First-principles data

- Ruddlesden–Popper Sr₃Ti₂O₇ [I4/mmm], +0.75% shear strain between [100] and [001]: GW (G0W0 from r2SCAN) calculated bandgap energy 3.73 eV [experiment: unstrained Sr3Ti2O7 (I4/mmm): band gap 3.22 eV (powder, photoelectrochemical photocurrent spectrum)]
- Y₂La₄Pd₃Pt₃ [I4/mmm], on the lattice of Ca2La4Pd3Pt3: hybrid DFT (HSE06) calculated bandgap energy 0.00 eV
- CsCoSe₂ [C2/m]: mBJ calculated bandgap energy 1.32 eV
- InSeO₃F [P2₁/m]: r2SCAN+rVV10 calculated bandgap energy 3.58 eV